Computed values

## ramsdellite MnO$_{2}$ (001) surface, t$_{film}$ = 6.9 Å
DFT (PBE) results
remark: not the ground state
net magnetic moment μ: 1.00 μB per atom

## FeCoNi (P3m1, #156)
DFT (PBE) results
net magnetic moment μ: 1.58 μB per atom
experiment: Fe0.3333Co0.3333Ni0.3333 (alloy, Fm-3m): saturation moment per atom 1.7 μB (5 K, SQUID magnetometry)